DFT results

According to PBE, α-SrAl₂O₄ has an atomic volume of 14 A^3/atom. Experiment gives it a volume of 13.71 Å³/atom (diffraction).
According to PBE0, rhombohedral GdFe₃(BO₃)₄ (space group R32, no. 155) (based on the r²SCAN + U crystal structure) has a calculated VBM–CBM gap of 4.5 eV.
According to HSEsol, Ruddlesden–Popper Sr₃Ti₂O₇ has a lattice parameter along the a axis of 3.861 Å and a lattice parameter c of 20.110 Å. Measurements on it find a = 3.902, c = 20.371 Å (powder, X-ray diffraction).
According to r2SCANh, beta-BeI₂ has a lattice parameter along the a axis of 12.714 Å and a lattice parameter c of 21.150 Å. Experimentally, BeI2 (I41/acd) has a = 12.19, c = 21.325 Å (diffraction).
According to r2SCAN0, tetragonal La₅Si₃ (space group I4/mcm, no. 140) has a magnetization M of 0.0 μ_B/atom.
At the PET-OMATPES (a learned potential that was trained on r2SCAN), at its own relaxed structure and not DFT's level, cubic OsSe₂ (space group Pa3̄, no. 205) shows an atomic volume of 18 A^3/atom. Experiment gives it a volume of 17.52 Å³/atom (diffraction).
According to BLYP, Sm2Ti2O5S2 (space group I4/mmm) has a lattice parameter along the a axis of 3.866 Å and a lattice parameter c of 23.753 Å. In the lab, it shows a = 3.819, c = 22.964 Å (diffraction).
According to PBE0, cubic perovskite CsSnCl₃ has a heat of formation of -1.5 eV atom⁻¹.
At the r2SCAN level, seligmannite (PbCuAsS₃) (using r2SCAN+D4 cell and atomic positions) shows a clamped-ion dielectric permittivity ε(∞) of 8.59.
At the BEEF-vdW level, trigonal Pd₃P₂S₈ (space group P3̄m1, no. 164) shows a heat of formation of -0.3 eV atom⁻¹.
At the HSEsol level, alpha-Ti₂O₃ shows a lattice parameter along the a axis of 5.135 Å and a lattice parameter c of 13.427 Å. As measured, it has a = 5.148, c = 13.63 Å (corundum type).
At the HSE06+D3 level, kagome FeGe shows an atomic volume of 15 A^3/atom. Measurements on FeGe (P213) find a volume of 12.89 Å³/atom (diffraction).
At the r2SCANh level, ThOS (space group P4/nmm) (on the r2SCAN structure) shows a calculated VBM–CBM gap of 2.1 eV. As measured, it has a band gap of 2.22 eV (single crystal, single-crystal optical absorption).
At the RPBE level, A15 Nb3Sn (space group Pm-3n) shows an atomic volume of 19 A^3/atom. Experiment gives Nb3Sn (Pm-3n) a volume of 18.33 Å³/atom (diffraction).
According to r2SCAN+D4, LiAlO2 (space group P41212) has a heat of formation of -3.0 eV atom⁻¹. In experiments on it, the formation enthalpy is -1188.7 kJ/mol (γ, 298.15 K, solution calorimetry).
According to SCAN, tetragonal NbIr (space group P4/mmm, no. 123) has an isotropic shear modulus of 115 GPa, a polycrystalline Young's modulus E of 304 GPa, a Poisson's ratio (polycrystalline average) of 0.326, an elastic stiffness coefficient c11 of 470 GPa, an elastic stiffness coefficient c12 of 170 GPa and an elastic stiffness coefficient c13 of 212 GPa. When it is measured, the Young's modulus is 268 GPa (L1_0).